Simulation summary

S5 Sb1 Sc2 (P-1) / r²SCAN+rVV10 / V/N: 23.7 Å³/atom
Al8 Cr2 Mo1 (C2/m) / r²SCAN / V/N: 14.7 Å³/atom
Ga1 S3 Sr1 (C2) / r²SCAN / V/N: 23.9 Å³/atom
CoPd2CuGe2 (Pmn21) / r²SCAN / V/N: 13.7 Å³/atom
Mn3ZrN3 (P63/mmc) / r²SCAN / V/N: 11.8 Å³/atom
Au2 I1 Sb1 (P-3) / r²SCAN+rVV10 / V/N: 28.1 Å³/atom
NaCl-type scandium arsenide / r²SCAN+rVV10 / V/N: 20.3 Å³/atom; vs experimental value: volume 20.39 Å³/atom (diffraction)
CaCl2F12 (P-3) / r²SCAN / V/N: 14.9 Å³/atom
NiSe (nickel selenide) (Cmc2_1) / r²SCAN+rVV10 / V/N: 16.1 Å³/atom; vs experimental value: NiSe (P63/mmc): volume 15.55 Å³/atom (diffraction)
Li2PtO2 (Immm) / r²SCAN / V/N: 10.4 Å³/atom
Ga2TiS5 (P21/m), no spin / r²SCAN+rVV10 / V/N: 22.0 Å³/atom
Si1 Tc2 W1 (Fm-3m) / r²SCAN / V/N: 14.0 Å³/atom